formula & space group & lab value & method & remark & B$_{0}$ [GPa] \\
\hline
B1 ScN & - & bulk modulus 221 GPa (powder, synchrotron XRD in a diamond anvil cell to 53.9 GPa) & DFT (r2SCAN) & - & 214 \\
Si & - & bulk modulus 98 GPa (diamond) & GFN1-xTB (tight binding) & - & 84 \\
ordered Cd$_{0.5}$Hg$_{0.5}$S$_{0.75}$Se$_{0.25}$ & Cm & - & Stillinger-Weber (force field) & - & 61 \\
NbW2ReSe8 & Pmm2 & - & GFN1-xTB (tight binding) & doubtful: it relaxed to a cell whose proportions differ from the given one's by over 8% & 52 \\
CeS & Fm-3m & bulk modulus 82 GPa (static compression) & DFT-PBE & - & 86 \\
lead iron tin oxide (PbFe$_{2}$SnO$_{6}$) & R3 & - & PET-OMat-S (machine-learned potential) & - & 129 \\
LiZnAsO$_{4}$ & I$\bar{4}$ & - & PET-OMat-S (machine-learned potential) & - & 54 \\
Sn$_{2}$GePb & P3m1 & - & SevenNet-0 (machine-learned potential) & - & 34 \\